DFT results

Formula, Symmetry, System, experiment, Method, Remark, Result
NaBa3RuO6, R-3c, -, -, DFT-HSE06, -, computed energy band gap 2.93 eV
YZrPd6, No. 123, -, -, DFT-r2SCAN, -, "r2SCAN electron-phonon resistivity at 300 K in the lowest-resistivity direction, including any SOC correction 5.98 micro-ohm cm"
rock-salt tantalum monocarbide, -, -, "shear modulus = 221 GPa, Young's modulus = 537 GPa (room-temperature experiment of Brown et al. 1966)", DFT-r2SCAN, -, modulus of rigidity 232 GPa; E-modulus 567 GPa
Th3P4-type La3S4, -, -, "density = 5.44 g/cm³ (x-ray), cohesive energy = 971.2 kcal/mol", DFT-r2SCAN, -, calculated density 5.39 g/cm³; energy above the convex hull of competing phases 25 meV/atom; cohesion energy 5.84 eV atom⁻¹; density of states at the Fermi energy 0.94 per eV per atom
GeP2Se6, R3, -, -, r2SCAN+rVV10, -, ΔEf -0.13 eV atom⁻¹
HfTi2N4, No. 63, -, -, DFT-r2SCAN, -, ΔEf -1.74 eV atom⁻¹
Ra2DyNbO6, No. 225, -, -, DFT-HSE06, without spin-orbit coupling, "assured HSE06 electron DOS effective mass 2.76 m₀; minimum vertical separation between the two lowest conduction bands near the CBM (HSE06, up to 5 eV) 0.00 eV"
Be2SnGeP4, I-4, -, -, DFT-HSE06, -, average volume per atom 18.5 Å^3/atom
Hf2NbTe2, No. 139, -, -, r2SCAN+D4, -, calculated density 9.61 g/cm³; energy above the convex hull of competing phases -36 meV/atom; density of states at the Fermi energy 0.43 per eV per atom
Cu2ZnSiSe3S, No. 8, -, -, "derived from AMSET without the carriers' screening of phonons (r2SCAN's bands fitted to HSE06's, with spin-orbit coupling), and from the phonons' Boltzmann equation (r2SCAN)", -, p-type zT_max at 900 K with κ_lat extrapolated from 300 K 0.82
Cu2HgO2, P43212, -, -, DFT-r2SCAN, -, net magnetic moment μ 0.00 μ_B/atom
InGeO2, No. 160, -, -, DFT-r2SCAN, -, bulk modulus B 42 GPa
zircon-type thulium orthovanadate, -, -, volume = 12.66 Å³/atom (diffraction), r2SCAN+U, -, average volume per atom 12.8 Å^3/atom
CaMg2N2 (calcium magnesium nitride), No. 164, "start: r²SCAN, carriers: holes", -, "G0W0 from r2SCAN, with spin-orbit coupling where it matters, at 300 K", -, G0W0 hole density-of-states effective mass 1.81 m₀
beta-gallium(III) nitride(110) surface, -, -, -, r2SCAN+rVV10, -, surface energy γ 2.26 J m-2
Sr2Zn3O5, Amm2, carriers: both, -, "HSE06 with spin-orbit coupling where it matters, averaged at 300 K, over all directions", -, direction-averaged hole mass from HSE06 4.39 m₀
Ag3AuS2, No. 166, -, -, DFT-r2SCAN, -, net magnetic moment μ 0.00 μ_B/atom
TiTaMo, C2/m, -, -, DFT-r2SCAN, -, calculated density 10.76 g/cm³; energy above the convex hull of competing phases 7 meV/atom; cohesion energy 6.22 eV atom⁻¹; density of states at the Fermi energy 0.91 per eV per atom
NOCl (nitrogen oxychloride), No. 11, -, -, optB86b-vdW, -, ΔEf -0.17 eV atom⁻¹
Na13Cd2(111) surface, No. 2, -, -, r2SCAN+rVV10, -, surface energy γ 0.32 J m-2
NiTi2O5, No. 63, -, -, r2SCAN+U, -, "maximum atomic magnetic moment μ_max 1.68 Bohr magnetons; magnetic polarization J 0.00 T; lowest energy among non-FM spin configurations, referenced to FM -2 meV per magnetic atom"
ordered Ga0.5Al1.5O3, No. 146, -, -, r2SCAN+U, -, calculated density 4.67 g/cm³; energy above the convex hull of competing phases 10 meV/atom
MoO(PO4), P4/n, -, "density = 4.06 g/cm³ (single crystal, directly measured density)", r2SCAN+rVV10, -, calculated density 4.32 g/cm³; energy above the convex hull of competing phases -21 meV/atom; cohesion energy 5.67 eV atom⁻¹
SrGa2Sb2O7, No. 155, -, -, DFT-r2SCAN, -, ΔEf -2.01 eV atom⁻¹